Simulation summary

formula	space group	theory	result	experimental value
MgCu2-type CaAl₂	-	HSE06+D3	bulk modulus K 65 GPa	bulk modulus = 47 GPa
ZrGeTe4	Cmc21	vdW-DF3-opt2	calculated bandgap energy 0.17 eV	optical gap = 0.5 eV (roughly, an indirect gap, at room temperature, from a Tauc plot, on bulk flakes)